Crystal	Space group	Case	Theory	Remark	Average electron effective mass [m_e]	experimental value
Sn3GeO4	No. 4	(010)-plane biaxial strain: -3%	rev-vdW-DF2	-	0.33	-
Na2TaNbO6	No. 146	-	DFT-PBE	-	0.72	-
zirconium germanate	No. 65	-	DFT-PBE	-	0.35	-
SnGeBi4S8	No. 12	-	DFT (LDA)	doubtful: the gap is so narrow that the bands may be inverted	0.16	-
Sc3BN4	Pm	at 6 GPa	optB86b-vdW	-	0.87	-
BiTaC2	No. 160	-	r²SCAN+rVV10	-	0.53	-
AlGaPAs	No. 26	sheared by +1.2% between the [001] and [010] axes	LAK	doubtful	0.31	-
InAlO3	No. 161	-	DFT-PBE	-	0.27	-
aluminum niobate	No. 115	-	LAK	doubtful	0.78	-
MgSnS2	No. 129	under 4 GPa pressure	r²SCAN+rVV10	-	0.58	-
Bi2FeAlS6	No. 146	-	rSCAN	doubtful	1.80	-
W4SSe7	Pm	+2.4% shear strain between [010] and [001]	PBE+D3(BJ)	doubtful	0.46	-
SrTiO3	P63/mmc	-	DFT-PBEsol	-	0.62	SrTiO3 (Pm-3m): electron mass = 1.5 mₑ (a cyclotron mass, at a low temperature, by quantum oscillations, on electron-doped single crystals)
Al4Te2SeS	P3m1	-	DFT (LDA)	-	0.45	-
ScYAl2N4	No. 123	-	DFT-PBE	-	0.30	-
Li2ZrMoO6	No. 146	under 7.5 GPa pressure	DFT-PBEsol	doubtful	1.42	-
palmierite-type Sr3P2O8	-	ε_[11-20] = +2%, uniaxial	WC	-	0.44	-
ZrSiC2	No. 186	(0001)-plane biaxial strain: -3%	optB88-vdW	-	0.51	-
Rb4TiPtBr12	No. 164	-	DFT-PBEsol	-	0.75	-
silicon carbide	No. 156	-	GFN1-xTB (tight binding)	-	0.60	SiC (alpha, wurtzite, P63mc): electron mass = 0.6 m_e (300 K)
ferroelectric lithium tantalate	No. 161	ε_[11-20] = -1.5%, uniaxial	DFT (r2SCAN)	-	0.99	-
InGaO3	No. 8	ε_[001] = +0.8%, uniaxial	DFT-PBE	-	0.19	-
GeSi3C4	No. 156	ε_[0001] = +0.75%, uniaxial	WC	-	0.35	-
niobium pentoxide	No. 55	under 10 GPa pressure	PW91	doubtful	0.61	Nb2O5 (phase not stated) at ambient pressure: electron mass = 3 m_e (density-of-states)